Crystal	Space group	Case	Functional	Remark	Result	experimental value
potassium orthotungstate (K2WO4)	I4/mmm	-	r2SCAN	-	net magnetic moment μ 0.00 μ_B/atom	-
pyrochlore ytterbium dititanate	-	-	r2SCAN	the magnetic order is undecided	net magnetic moment μ 0.18 μ_B/atom	-
zinc indium oxide (Zn2In2O5)	R3m	-	HSE06	-	average volume per atom 12.9 Å³ per atom	-
potassium samarium oxide (KSmO2)	R-3m	-	r2SCAN	-	mass per unit volume 5.39 g cm⁻³; ΔE vs. competing phases -129 meV atom⁻¹	density = 5.45 g/cm³ (α-NaFeO2 type, X-ray density)
magnesium nickel phosphide (MgNi2P)	Pnma	-	r2SCAN	-	net magnetic moment μ 0.00 μ_B/atom	-
olivine-type lithium zinc chloride	-	-	r2SCAN+rVV10	-	net magnetic moment μ 0.00 μ_B/atom	-
Sr2PO3N	Pnma	-	an estimate of Ce³⁺'s light (r2SCAN+U ΔSCF and a learned potential's force constants)	-	estimated ΔE_Stokes(Ce³⁺) 0.40 eV; est. emission FWHM per band (Ce³⁺ doublet, 300 K) 252 meV	-
hafnium gallium germanide (HfGaGe)	Cmcm	(010) surface	RPBE	-	RPBE adsorption energy of C 2.53 eV	-
barium zirconium titanium oxide (Ba3ZrTi2O9)	P-3m1	ion: O, by: vacancy, directions: 3	a search for hops corrected in HSE06 (with a learned potential, which alone relaxed some or all structures)	here with no correction for the supercell's size	activation energy for oxygen migration in all three dimensions by the vacancy mechanism, calculated with HSE06 1.17 eV	-
Tl6SnBr8	R-3	(11-20) surface	r2SCAN+rVV10	-	surface formation energy 0.25 J/m²	-
aluminium monoselenide (AlSe)	P6_3/mmc	-	HSE06+D3	-	average volume per atom 23.9 Å³ per atom	-
lithium cadmium gallium sulfide (LiCd2GaS4)	I-42m	-	r2SCAN+rVV10	-	mass per unit volume 3.99 g cm⁻³; ΔE vs. competing phases 5 meV atom⁻¹; cohesion energy 3.43 eV atom⁻¹	-
potassium lithium indium arsenide (K2LiInAs2)	Cmce	-	r2SCAN+rVV10	-	average volume per atom 26.4 Å³ per atom	volume = 26.55 Å³/atom (diffraction)
yttrium iron germanide (Y2FeGe4)	Amm2	-	r2SCAN	-	mass per unit volume 6.32 g cm⁻³; ΔE vs. competing phases 29 meV atom⁻¹; cohesion energy 4.64 eV atom⁻¹; electronic density of states at the Fermi level N(E_F) 0.39 per eV per atom	-
Suzuki-type Li6MgCl8	Fm-3m	-	r2SCAN+rVV10	-	modulus of elasticity in shear 22 GPa; elastic modulus 54 GPa	-
intermetallic FeIr	Pm-3m	-	r2SCAN	-	modulus of elasticity in shear 97 GPa; elastic modulus 259 GPa	-